Computed values

MgLa2SiO6 (C2/m), on the lattice of MgLa2TiO6 by HSE06 hybrid DFT → theoretical band-gap energy 5.20 eV
Na2LiRhCl6 (R3), +0.8% uniaxial strain along [0001] by DD-r2SCANH → theoretical band-gap energy 5.66 eV
IrRh2Pt (I-4m2) by HSE06 hybrid DFT → cell volume per atom 14.0 Å^3/atom
YAu5As (P4/mmm) by MACE-MPA-0 (machine-learned potential) → cell volume per atom 20.6 Å^3/atom
dipotassium diselenide (P6₃/mmc) by r2SCAN meta-GGA → cell volume per atom 34.1 Å^3/atom
K2NiF4-type Rb₂MgF₄ (I4/mmm) by HSE06 hybrid DFT (remark: without LO-TO splitting) → highest optical phonon frequency at Γ 417 1/cm
Ag2PbO2 (C2/c), -1.2% biaxial strain in the (010) plane by PET-OMat-S (machine-learned potential) → cell volume per atom 18.4 Å^3/atom; vs observed: unstrained Ag2PbO2 (C2/c): volume 17.30 Å³/atom (diffraction)
tetraarsenic triselenide (R3̄m), under uniaxial strain of +1.5% in the [11̄00] direction by rev-vdW-DF2 (remark: without LO-TO splitting) → highest optical phonon frequency at Γ 257 1/cm